Simulation summary

## orthorhombic CuZn5SiO8 (space group Immm)
WC results
density of states within about 0.4 eV of the Fermi level: 0.149 states/eV per atom
largest spin moment on one atom: 0.000 μB

## Ag3HfRh8 (space group P3m1)
r²SCAN+SOC results
density of states within about 0.4 eV of the Fermi level: 0.925 states/eV per atom

## tetragonal Fe9PdPt2 (space group P4/mmm)
DFT (PBEsol) results
density of states within about 0.4 eV of the Fermi level: 1.219 states/eV per atom
spin polarisation near the Fermi level: -33.73 %
largest spin moment on one atom: 2.637 μB

## WVO4 (space group I41md), -1.5% uniaxial strain along [100]
DFT (PBEsol) results
density of states within about 0.4 eV of the Fermi level: 0.386 states/eV per atom
energy relative to the unstrained cell: 3.002 meV/atom
uniaxial stress, positive in tension: -5.883 GPa

## rhombohedral ZrV3S8 (space group R-3m), at the lattice parameters of Hf3ZrS8
DFT-LDA results
density of states within about 0.4 eV of the Fermi level: 0.803 states/eV per atom
spin polarisation near the Fermi level: 83.76 %
largest spin moment on one atom: 1.152 μB

## tetragonal MgLi3Ir8Ge4 (space group I4/mmm)
optB88-vdW results
density of states within about 0.4 eV of the Fermi level: 0.239 states/eV per atom

## triclinic ferrous tungstate (space group P-1), at the lattice parameters of CuWO4
DFT (PBEsol) results
density of states within about 0.4 eV of the Fermi level: 0.518 states/eV per atom
spin polarisation near the Fermi level: -99.18 %
largest spin moment on one atom: 3.551 μB
expt.: FeWO4 (P2/c): ordered moment = 4.75 μB (for Fe, at 30 K, by neutron diffraction, on a powder)

## orthorhombic In3Ag13 (space group Amm2), +2% [100] uniaxial strain
r2SCAN meta-GGA results
density of states within about 0.4 eV of the Fermi level: 0.278 states/eV per atom
energy relative to the unstrained cell: 1.147 meV/atom
uniaxial stress, positive in tension: 0.667 GPa

## tetragonal In5FeY (space group P4/mmm)
HSE06 hybrid DFT results
density of states within about 0.4 eV of the Fermi level: 0.319 states/eV per atom
largest spin moment on one atom: 2.982 μB

## orthorhombic C2Cl4N3Bi (space group Cmcm)
DFT-LDA results
density of states within about 0.4 eV of the Fermi level: 0.496 states/eV per atom

## trigonal Bi2Ti3ScP2 (space group P3m1), P3m1 ordering, 26% unlike pairs
r2SCAN meta-GGA results
remark: doubtful: a label or description may not fit the structure that was computed
density of states within about 0.4 eV of the Fermi level: 0.595 states/eV per atom
energy relative to the P3m1 order with 24% unlike pairs: -1.424 meV/atom

## trigonal Hf4S6SeTe (space group P3m1)
r²SCAN+rVV10 results
density of states within about 0.4 eV of the Fermi level: 0.192 states/eV per atom

## trigonal In2B4PSb5 (space group P3m1), +1.5% equibiaxial strain in (0001), other strain components zero
HLE17 results
density of states within about 0.4 eV of the Fermi level: 0.344 states/eV per atom

## Mn4Co8ZnIn3 (space group Pm-3m), +1% biaxial strain in the (110) plane
HISS results
density of states within about 0.4 eV of the Fermi level: 0.248 states/eV per atom
spin polarisation near the Fermi level: -15.17 %
largest spin moment on one atom: 4.106 μB

## CaVS3 (space group Pnma)
r2SCAN meta-GGA results
density of states within about 0.4 eV of the Fermi level: 0.454 states/eV per atom
spin polarisation near the Fermi level: 95.98 %
largest spin moment on one atom: 1.333 μB

## trigonal TiFe2Ag2Se6 (space group P-31m)
r2SCAN meta-GGA results
density of states within about 0.4 eV of the Fermi level: 0.726 states/eV per atom
spin polarisation near the Fermi level: -14.62 %
largest spin moment on one atom: 2.674 μB